DFT results

K2Si4O9 (P63/m) by DFT-r2SCAN => heat of formation -2.86 eV/atom; vs observed: K2Si4O9 (phase not stated): formation enthalpy = -4315.8 kJ/mol (298 K)
RbTl2F7 (I4/mmm) by DFT-r2SCAN => V/N 15.0 Å^3/atom
Ti₄MnSi₃ (I4/mcm) by DFT-r2SCAN => heat of formation -0.74 eV/atom
KTaF₆ (R3̄), nonmagnetic calculation by DFT-r2SCAN => density ρ 3.62 g/cm3, E_coh 5.26 eV/atom
UMgOs₂ (Fm3̄m) by DFT-PBE => heat of formation 0.06 eV/atom
ThCoH₄ (P2₁/m) by DFT-r2SCAN => net magnetization 0.00 μ_B/atom
orthorhombic SrHfO₃ (Pnma) by DFT-HSE06 => theoretical direct band gap 5.87 eV; vs observed: SrHfO3 (Pnma): band gap = 6.1 eV (film, spectroscopic ellipsometry)
LiMn2F5 (I-42m) by DFT-r2SCAN => net magnetization 0.00 μ_B/atom